{"compound": "NbZrS3Te", "space_group": "P3m1, No. 156", "method": "HSE06+D3(BJ)", "remark": "without LO-TO splitting", "highest Γ-point phonon frequency [1/cm]": 385}
{"compound": "TaRh2", "space_group": "Cmmm, No. 65", "system": "(001)-plane biaxial strain: +1.6%, cell clamped out of plane", "method": "DFT (PBEsol)", "remark": "without LO-TO splitting", "highest Γ-point phonon frequency [1/cm]": 223}
{"compound": "LaAl2Ge2", "space_group": "P-3m1, No. 164", "method": "SevenNet-0 (machine-learned potential)", "remark": "without LO-TO splitting", "highest Γ-point phonon frequency [1/cm]": 248}
{"compound": "Cd4HgZnS6", "space_group": "P3m1, No. 156", "system": "lattice parameters set to Cd4HgZnSe6 values", "method": "r2SCAN meta-GGA", "remark": "without LO-TO splitting", "highest Γ-point phonon frequency [1/cm]": 275}
{"compound": "Ba4CuZn", "space_group": "P4/mmm, No. 123", "method": "HSE06 hybrid DFT", "remark": "without LO-TO splitting", "highest Γ-point phonon frequency [1/cm]": 102}
{"compound": "NaLuO2", "space_group": "P63/mmc", "system": "+2% uniaxial strain along [1-100]", "method": "r2SCAN meta-GGA", "remark": "without LO-TO splitting", "highest Γ-point phonon frequency [1/cm]": 513}
{"compound": "RbKPdBr4", "space_group": "Pmmm, No. 47", "system": "under 6 GPa pressure", "method": "vdW-DF2", "remark": "without LO-TO splitting", "highest Γ-point phonon frequency [1/cm]": 233}
{"compound": "Ti3AuN", "space_group": "Pm-3m, No. 221", "system": "(001)-plane biaxial strain: +3%, cell clamped out of plane", "method": "r2SCAN meta-GGA", "remark": "without LO-TO splitting", "highest Γ-point phonon frequency [1/cm]": 619}
{"compound": "ScInN2", "space_group": "R3m", "system": "-1% biaxial strain in the (0001) plane", "method": "DFT (PBEsol)", "remark": "without LO-TO splitting", "highest Γ-point phonon frequency [1/cm]": 593}
{"compound": "BaNiO2", "space_group": "Cmcm, No. 63", "system": "shear strain of +3.6% between the [001] and [010] directions", "method": "PET-OMat-S (machine-learned potential)", "remark": "without LO-TO splitting", "highest Γ-point phonon frequency [1/cm]": 540}
{"compound": "ordered HgSe0.8Te0.2", "space_group": "R3m, No. 160", "method": "PET-OMat-S (machine-learned potential)", "remark": "without LO-TO splitting", "highest Γ-point phonon frequency [1/cm]": 160}
{"compound": "χ-WCo3", "system": "(10-10)-plane biaxial strain: -3%", "method": "CHGNet 0.3.0 (machine-learned potential)", "remark": "without LO-TO splitting", "highest Γ-point phonon frequency [1/cm]": 245}
{"compound": "TaAg2Cu3", "space_group": "P4mm, No. 99", "system": "under 16 GPa pressure", "method": "r2SCAN meta-GGA", "remark": "without LO-TO splitting", "highest Γ-point phonon frequency [1/cm]": 266}
{"compound": "CGe2Si5", "space_group": "I-42m, No. 121", "method": "HSE06 hybrid DFT", "remark": "without LO-TO splitting", "highest Γ-point phonon frequency [1/cm]": 693}
{"compound": "Ag5Al", "space_group": "P4/mmm", "system": "+1.5% uniaxial strain along [100], other dimensions held", "method": "EAM (force field)", "remark": "without LO-TO splitting", "highest Γ-point phonon frequency [1/cm]": 234}
{"compound": "argon (Ar)", "space_group": "Pm-3n, No. 223", "method": "HSE06+D3", "remark": "without LO-TO splitting", "highest Γ-point phonon frequency [1/cm]": 83}
{"compound": "NbTa2MoB4", "space_group": "Amm2, No. 38", "method": "DFT (PBEsol)", "remark": "without LO-TO splitting", "highest Γ-point phonon frequency [1/cm]": 689}
{"compound": "Na3H2At", "space_group": "I4/mmm, No. 139", "method": "PET-MAD-S 1.6+D3(BJ) (machine-learned potential)", "remark": "without LO-TO splitting", "highest Γ-point phonon frequency [1/cm]": 795}
{"compound": "VPtGe", "space_group": "P2_1/m, No. 11", "system": "(100)-plane biaxial strain: +3%", "method": "DFT (PBEsol)", "remark": "without LO-TO splitting", "highest Γ-point phonon frequency [1/cm]": 288}
{"compound": "TiSe2I2", "space_group": "C2/m, No. 12", "system": "lattice parameters set to ZrSe2I2 values", "method": "HSE06+D3", "remark": "without LO-TO splitting", "highest Γ-point phonon frequency [1/cm]": 351}
{"compound": "SrCu2Al", "space_group": "R-3m, No. 166", "method": "HSE06 hybrid DFT", "remark": "without LO-TO splitting", "highest Γ-point phonon frequency [1/cm]": 302}
{"compound": "V10InGa", "space_group": "C2/m", "system": "+2% biaxial strain in the (100) plane", "method": "r2SCAN meta-GGA", "remark": "without LO-TO splitting", "highest Γ-point phonon frequency [1/cm]": 334}
{"compound": "GeTe", "space_group": "R-3m", "method": "rVV10", "remark": "without LO-TO splitting", "highest Γ-point phonon frequency [1/cm]": 194, "experiment": "GeTe (rhombohedral ferroelectric, R3m): highest zone-centre phonon = 127 cm⁻¹ (Raman scattering)"}
{"compound": "V4NiGaC2", "space_group": "P-6m2, No. 187", "method": "DFT (PBEsol)", "remark": "without LO-TO splitting", "highest Γ-point phonon frequency [1/cm]": 722}